DFT results

manganese thiophosphate (C2/m) was studied in r²SCAN+rVV10 (remark: not the ground state), where its lattice parameter a equals 6.045 Å, its unit-cell parameter b equals 10.47 Å, its unit-cell edge length c equals 6.775 Å, its calculated density equals 2.951 g/cm3, its mean distance to the closest neighbouring atom equals 2.142 Å and its conventional unit cell angle β equals 107.1 °. In experiments on it, a = 6.077, b = 10.55, c = 6.805 Å (monoclinic layered, powder XRD, on the paper's own axes).